How well do first-principles methods describe C12H22O6Zn (P-1)?

Volume: calculated: r2SCAN+rVV10 8.57 Å³/atom | experiment: 9.13 Å³/atom (100 K, diffraction)